DFT results

| formula | space group | case | method | result | lab value |
|---|---|---|---|---|---|
| Ni₄CdGe | P6̄m2 | - | DFT (PBEsol) | lattice parameter a 4.112 Å; lattice constant c 5.040 Å; mass per unit volume 9.447 g/cm^3; average distance from each atom to its closest neighbor 2.401 Å | - |
| PbSi4C5 | R3m | +1% uniaxial strain along [0001] | DFT (PBE) | lattice parameter a 3.215 Å; lattice constant c 40.37 Å; mass per unit volume 5.233 g/cm^3; average distance from each atom to its closest neighbor 1.923 Å; minimum first-shell distance around Si 1.847 Å; first-shell Si bond distance (max.) 1.959 Å | - |
| wurtzite boron nitride | - | uniaxial strain ε = +2.4% along [11̄00] | DFT (PBE) | lattice parameter a 2.599 Å; lattice constant c 4.220 Å; mass per unit volume 3.383 g/cm^3; average distance from each atom to its closest neighbor 1.574 Å; minimum first-shell distance around B 1.574 Å; first-shell B bond distance (max.) 1.598 Å | unstrained BN (wurtzite, P63mc): a = 2.55 Å (300 K), density = 3.52 g/cm³ (powder, X-ray density, X-ray diffraction) |
| Si₂CGe | P3m1 | uniaxial strain ε = -1.2% along [0001] | r2SCAN meta-GGA | lattice parameter a 3.459 Å; lattice constant c 5.826 Å; mass per unit volume 3.873 g/cm^3; average distance from each atom to its closest neighbor 2.032 Å; minimum first-shell distance around C 1.903 Å; first-shell C bond distance (max.) 2.066 Å | - |
| In₂Al₂NAs₃ | Pm | uniaxial strain ε = -2.4% along [100] | DFT-LDA | lattice parameter a 5.283 Å; unit cell dimension b 3.835 Å; lattice constant c 8.092 Å; mass per unit volume 5.292 g/cm^3; average distance from each atom to its closest neighbor 2.245 Å; minimum first-shell distance around As 2.406 Å | - |
| CdZnS₂ | P3m1 | +2% equibiaxial strain in (0001) | DFT (PBEsol) | lattice parameter a 4.011 Å; lattice constant c 12.85 Å; mass per unit volume 4.490 g/cm^3; average distance from each atom to its closest neighbor 2.398 Å; minimum first-shell distance around Cd 2.492 Å; first-shell Cd bond distance (max.) 2.516 Å | - |
| TaNbO₄ | P2₁/c | +1.2% equibiaxial strain in (100) | r2SCAN meta-GGA | lattice parameter a 5.685 Å; unit cell dimension b 5.004 Å; lattice constant c 5.796 Å; mass per unit volume 7.841 g/cm^3; average distance from each atom to its closest neighbor 2.019 Å; minimum first-shell distance around Nb 2.022 Å | - |
| Hf₂Ti₂C₃N | R3̄m | - | DFT (PBE) | lattice parameter a 3.178 Å; lattice constant c 30.79 Å; mass per unit volume 9.302 g/cm^3; average distance from each atom to its closest neighbor 2.222 Å; minimum first-shell distance around Hf 2.225 Å; first-shell Hf bond distance (max.) 2.305 Å | - |
| KYSn₂O₆ | Amm2 | input structure: Amm2 (No. 38) | r2SCAN meta-GGA | lattice parameter a 8.098 Å; unit cell dimension b 5.674 Å; lattice constant c 5.768 Å; mass per unit volume 5.782 g/cm^3; average distance from each atom to its closest neighbor 2.132 Å; d_min(Sn–any atom) 2.006 Å | - |
| Zr2Al3C4 | P63/mmc | -1% biaxial strain in the (11-20) plane | DFT (PBE) | lattice parameter a 3.338 Å; lattice constant c 22.06 Å; mass per unit volume 4.823 g/cm^3; average distance from each atom to its closest neighbor 2.101 Å; minimum first-shell distance around Zr 2.320 Å; first-shell Zr bond distance (max.) 2.482 Å | Zr2Al3C4 (P63/mmc): a = 3.34 Å (film, in-plane X-ray diffraction); unstrained Zr2Al3C4 (P63mc): density = 4.73 g/cm³ (ceramic) |
| HoNi₂Al₃ | P6/mmm | - | DFT (PBE) | lattice parameter a 8.990 Å; lattice constant c 4.061 Å | a = 9.02, c = 4.052 Å (HoNi2.6Ga2.4 type) |
| B2 NiZn | - | - | DFT (PBEsol) | lattice parameter a 2.843 Å; mass per unit volume 8.968 g/cm^3; average distance from each atom to its closest neighbor 2.462 Å | a = 2.91 Å (CsCl type) |
| LaCu₃Pt₂ | P6/mmm | uniaxial strain ε = +0.8% along [11̄00] | r2SCAN meta-GGA | lattice parameter a 5.271 Å; lattice constant c 4.237 Å; mass per unit volume 11.79 g/cm^3; average distance from each atom to its closest neighbor 2.675 Å; minimum first-shell distance around Pt 2.604 Å; first-shell Pt bond distance (max.) 2.610 Å | - |
| SrAl₂ZrO₆ | P4/mmm | - | DFT (PBE) | lattice parameter a 3.716 Å; lattice constant c 7.453 Å; mass per unit volume 5.304 g/cm^3; average distance from each atom to its closest neighbor 1.997 Å | - |
| Na₂LiS₃ | Amm2 | - | DFT (PBEsol) | lattice parameter a 5.170 Å; unit cell dimension b 12.74 Å; lattice constant c 7.337 Å; mass per unit volume 2.049 g/cm^3; average distance from each atom to its closest neighbor 2.449 Å | - |
| Ni₂CuSn | F4̄3m | at a pressure of 6 GPa | DFT (PBE) | lattice parameter a 5.930 Å; mass per unit volume 9.546 g/cm^3; average distance from each atom to its closest neighbor 2.568 Å; minimum first-shell distance around Ni 2.568 Å; first-shell Ni bond distance (max.) 2.568 Å; volume change -3.694 % | - |
| Pb₃CdS₄ | R3̄m | +2% equibiaxial strain in (0001) | DFT (PBE) | lattice parameter a 4.242 Å; lattice constant c 39.89 Å; mass per unit volume 6.911 g/cm^3; average distance from each atom to its closest neighbor 2.938 Å; minimum first-shell distance around Pb 2.999 Å; first-shell Pb bond distance (max.) 3.012 Å | - |
| TaSnS₂ | P6₃/mmc | - | DFT (PBE) | lattice parameter a 3.340 Å; lattice constant c 17.69 Å; mass per unit volume 7.069 g/cm^3; average distance from each atom to its closest neighbor 2.576 Å | a = 3.307, c = 17.44 Å (neutron powder diffraction), density = 7.31 g/cm³ (density from cell, neutron powder diffraction) |
| cubic HfO2 | Fm-3m | - | DFT-LDA | lattice parameter a 4.989 Å; mass per unit volume 11.26 g/cm^3; average distance from each atom to its closest neighbor 2.160 Å | a = 5.11 Å (cubic), density = 10.3 g/cm³ (fluorite, high-temperature phase) |
| EuCoZn₁₂ | Fm3̄c | - | PBE+U | lattice parameter a 12.19 Å | - |
| B2 WMo | Pm3̄m | - | r2SCAN meta-GGA | lattice parameter a 3.164 Å; mass per unit volume 14.66 g/cm^3; average distance from each atom to its closest neighbor 2.740 Å; d_min(W–any atom) 2.740 Å | - |
| Hf₂Zr₂S₃Se₅ | P3m1 | +2% equibiaxial strain in (0001) | PBE+D3(BJ) | lattice parameter a 3.758 Å; lattice constant c 23.57 Å; mass per unit volume 5.935 g/cm^3; average distance from each atom to its closest neighbor 2.626 Å; minimum first-shell distance around S 2.556 Å; first-shell S bond distance (max.) 2.566 Å | - |
| α-quartz-type carbon dioxide | - | at a pressure of 10 GPa | DFT (PBEsol) | lattice parameter a 3.954 Å; lattice constant c 4.547 Å; mass per unit volume 3.562 g/cm^3; average distance from each atom to its closest neighbor 1.382 Å; minimum first-shell distance around C 1.382 Å; first-shell C bond distance (max.) 1.390 Å | CO2 (solid, Pa-3) at ambient pressure: density = 1530 kg/m³, or 1.53 g/cm³ (194 K) |
| HfTa₃O₈ | R3̄ | at a pressure of 3 GPa | DFT (PBEsol) | lattice parameter a 7.264 Å; lattice constant c 8.409 Å; mass per unit volume 11.01 g/cm^3; average distance from each atom to its closest neighbor 2.031 Å; minimum first-shell distance around Ta 2.009 Å; first-shell Ta bond distance (max.) 2.097 Å | - |
| wurtzite MgTe | P63mc | +1% biaxial strain in the (0001) plane | DFT (PBE) | lattice parameter a 4.654 Å; lattice constant c 7.439 Å; mass per unit volume 3.616 g/cm^3; average distance from each atom to its closest neighbor 2.826 Å; minimum first-shell distance around Mg 2.826 Å; first-shell Mg bond distance (max.) 2.832 Å | unstrained MgTe (wurtzite, P63mc): a = 4.529 Å, density = 3.85 g/cm³ |
| CoAl (cobalt aluminide) | R3̄m | FM | DFT (PBE) | lattice parameter a 2.714 Å; lattice constant c 11.63 Å; mass per unit volume 5.771 g/cm^3; average distance from each atom to its closest neighbor 2.492 Å | CoAl (B2, Pm-3m): density = 6.14 g/cm³ (from lattice parameters) |
| 1T-SnSSe | - | +0.75% equibiaxial strain in (0001) | PBE+D3(BJ) | lattice parameter a 3.782 Å; lattice constant c 5.863 Å; mass per unit volume 5.252 g/cm^3; average distance from each atom to its closest neighbor 2.651 Å; minimum first-shell distance around Se 2.707 Å; first-shell Se bond distance (max.) 2.707 Å | - |
| monoclinic soda ash | - | - | r2SCAN meta-GGA | lattice parameter a 8.813 Å; unit cell dimension b 5.276 Å; lattice constant c 5.951 Å; mass per unit volume 2.612 g/cm^3; average distance from each atom to its closest neighbor 1.663 Å; β (conventional cell) 103.1 ° | a = 8.92, b = 5.245, c = 6.05 Å (single crystal, 295 K, single-crystal X-ray diffraction, on the paper's own axes), density = 2.53 g/cm³ (293 to 298 K) |
| La₂NiZnSb₄ | P4̄m2 | at a pressure of 4 GPa | DFT (PBEsol) | lattice parameter a 4.264 Å; lattice constant c 10.07 Å; mass per unit volume 8.057 g/cm^3; average distance from each atom to its closest neighbor 2.862 Å; minimum first-shell distance around Sb 2.631 Å; first-shell Sb bond distance (max.) 3.300 Å | - |
| Ba₃SrNb₂O₉ | P6₃/mmc | - | DFT (PBEsol) | lattice parameter a 5.988 Å; lattice constant c 15.86 Å; mass per unit volume 5.592 g/cm^3; average distance from each atom to its closest neighbor 2.152 Å; minimum first-shell distance around O 1.876 Å; first-shell O bond distance (max.) 2.153 Å | a = 6.064, c = 15.38 Å (diffraction) |
| CuSn₃O₄ | P4/mmm | - | rev-vdW-DF2 | lattice parameter a 3.417 Å; lattice constant c 10.77 Å; mass per unit volume 6.387 g/cm^3; average distance from each atom to its closest neighbor 2.140 Å | - |
| Pt2GeSi | Pmc21 | - | DFT (PBE) | lattice parameter a 3.696 Å; unit cell dimension b 6.090 Å; lattice constant c 5.741 Å; mass per unit volume 12.61 g/cm^3; average distance from each atom to its closest neighbor 2.457 Å; minimum first-shell distance around Pt 2.415 Å | - |